Calculated properties

Calculations on titanium vanadium carbide (TiVC₂) (No. 166) with PBE yield a volume per atom of 9.6 Å³/atom.

With r²SCAN, we obtain for Cs₂ClBr (No. 166) a volume per atom of 45.9 Å³/atom.

Calculations on Ga₆PAs₂Sb₃ (No. 6) (-0.5% strain applied along the [010] axis) with PBEsol yield a volume per atom of 25.0 Å³/atom.

Calculations on cobalt nickel silicide (Co₄NiSi₁₀) (No. 71) (at p = 2 GPa) with LDA yield a volume per atom of 12.1 Å³/atom.

Calculations on HfTiGe2 (Amm2) with PBEsol yield a volume per atom of 16.9 Å³/atom.

Calculations on copper chloride (CuCl₂) (No. 58) ((010)-plane biaxial strain: -3%) with rev-vdW-DF2 yield a volume per atom of 21.9 Å³/atom. In the lab, unstrained CuCl2 (C2/m) shows a volume of 21.92 Å³/atom (diffraction).

With PET-OMat-S (machine-learned potential), we obtain for lanthanum palladium germanide (LaPd₂Ge₂) (No. 139) a volume per atom of 19.9 Å³/atom.

With r²SCAN, we obtain for lead zinc selenide (PbZnSe₂) (No. 166) a volume per atom of 23.7 Å³/atom.